| crystal | symmetry | system | method | remark | result | experimental value |
|---|---|---|---|---|---|---|
| Cu1 Ga1 S1 Te1 | No. 160 | -1% [0001] uniaxial strain | DFT (PBEsol) | - | wavenumber of the lowest-lying optical phonon at the Brillouin zone centre (negative if imaginary) 44.63 cm^-1 | - |
| nitratine (sodium nitrate) | - | +1.2% isotropic strain within the (0001) plane | PBE+D3 | - | atomic volume 12.8 Å³/atom | unstrained NaNO3 (R-3c): volume = 12.69 Å³/atom (diffraction) |
| copper carbide CuC₆ | No. 191 | - | r2SCAN+rVV10 | - | atomic volume 8.7 Å³/atom | - |
| ZrGeSi2O8 | P3m1 | - | PBE0@PBE | - | calculated energy gap 6.73 eV | - |
| F6 In2 Si1 | No. 225 | - | SevenNet-0 (machine-learned potential) | - | wavenumber of the lowest-lying optical phonon at the Brillouin zone centre (negative if imaginary) 10.71 cm^-1 | - |
| ScSe | Fm-3m | on the lattice of YSe | PET-OMat-S (machine-learned potential) | - | VRH shear modulus G 18.99 GPa; E_VRH 48.98 GPa; c11 78.29 GPa; c12 19.11 GPa; c44 14.00 GPa; Poisson's ratio from the Hill-averaged bulk and shear moduli 0.290 | - |
| ordered Mg₀.₇₅Zn₀.₂₅O | No. 44 | +2% [100] uniaxial strain | DFT (PBEsol) | - | electron band mass 0.30 m0 | - |
| iridium | No. 227 | - | CHGNet 0.3.0 (machine-learned potential) | without LO-TO splitting | highest-frequency Γ mode without LO–TO splitting 288 cm^-1 | - |
| O6 Si2 Zr1 | No. 5 | - | DFT (PBEsol) | - | formation enthalpy -3.00 eV atom⁻¹ | - |
| ordered Cd₀.₅Mg₀.₅Se₀.₅Te₀.₅ | No. 123 | - | DFT (PBEsol) | - | DOS within ~0.2 eV of E_F 0.152 states/eV per atom; mean Fermi speed 5.764 10⁵ m/s | - |
| Ni-In compound NiIn₂ | No. 164 | - | LAK | - | DOS within ~0.2 eV of E_F 0.549 states/eV per atom; mean Fermi speed 6.288 10⁵ m/s | - |
| S1 Se1 Sn1 | No. 156 | -1.2% [11̄00] uniaxial strain | PET-MAD-S 1.6+D3(BJ) (machine-learned potential) | - | atomic volume 24.3 Å³/atom | - |
| Ge1 Mg1 O2 | No. 38 | - | DFT-LDA | - | electron band mass 0.35 m0 | - |
| Hf4WN5 | I4/mmm | - | DFT (PBE) | - | formation enthalpy -1.37 eV atom⁻¹ | - |
| Bi1 F1 Li1 N1 | No. 156 | - | rev-vdW-DF2 | - | formation enthalpy -1.08 eV atom⁻¹ | - |
| bct Sn | I4/mmm | - | PBE+D3(BJ) | - | compression modulus 50 GPa | bulk modulus = 56.65 GPa (body-centered tetragonal, high-pressure phase, extrapolated to zero pressure, diamond anvil XRD) |